When a sheet of Bi2Sb2Se3Te3 in Pm (2 layers) is calculated with HSEsol, the calculated E<sub>g</sub> is 0.76 eV.
When the (0001) surface of C40 TaSi2 in P6222 (8.8 Å film) is calculated with PBE, the average nearest-neighbor distance is 2.598 angstrom, the extent of the slab's atomic coordinates along the surface normal is 6.775 angstrom and the shortest nearest-neighbor distance is 2.546 angstrom.
We ran r2SCAN on Ni4Pt2RuCoSi8 in Cm and found that its average DOS within approximately ±0.4 eV of the Fermi level is 0.320 states/eV per atom and its mixing enthalpy with respect to Pm CoPtNi<sub>2</sub>Si<sub>4</sub> and Pm RuPtNi<sub>2</sub>Si<sub>4</sub> is 12.24 meV atom⁻¹.
When the (111) surface of Ag in Fm-3m (12.0 Å film) is calculated with revPBE, the work function φ is 4.31 eV. In experiments on it, the work function is 4.72 eV (fcc, (111) face, photoelectric measurement).
We ran PBE on rhombohedral InCu<sub>3</sub>O<sub>2</sub> in R-3m, No. 166 and found that its lattice parameter a is 5.937 angstrom and its cell parameter along the c axis is 9.816 angstrom.
When a neutral Sb vacancy in zinc-blende InSb in F-43m (32-atom cell) is calculated with r2SCAN+D3(BJ) (remark: doubtful: the moment doesn't fit the electron count, so bands are partly filled on this k-mesh), the total spin moment m<sub>s</sub> of the cell is 0.750 Bohr magnetons and the largest atomic spin magnetic moment is 0.080 Bohr magnetons.
We ran PBE on tetragonal CuScSe<sub>2</sub> in I-42d, No. 122 (remark: doubtful: it includes the strain energy of another functional's geometry) and found that its E<sub>f</sub> is -0.96 eV/atom.
When a cubic Sc<sub>2</sub>PtZn(110) slab in Fm-3m, No. 225 (9.3 Å slab) is calculated with LDA (remark: doubtful: it includes the strain energy of another functional's geometry), the specific surface energy is 1.45 J m-2.
We ran LDA+SOC on a nanosheet of trigonal HfSeTe in P3m1, No. 156 (1L) and found that its work function φ is 5.05 eV.
When the (001) surface of Ni3Sn2Sb2 in C2/m (15.3 Å film) is calculated with r2SCAN (remark: doubtful: it includes the strain energy of another functional's geometry), the specific surface energy is 0.72 J m-2.
We ran r2SCAN+D3(BJ)+SOC on a (100) film of Na3Sn (about 10 Å thick, with La for the outermost Na) and found that its calculated E<sub>g</sub> is 0.00 eV.
We ran PBE0@PBE on a trigonal ordered Ga<sub>0.5</sub>Al<sub>0.5</sub>N(11-20) slab in P3m1, No. 156 (4.8 Å slab) and found that its calculated E<sub>g</sub> is 3.47 eV.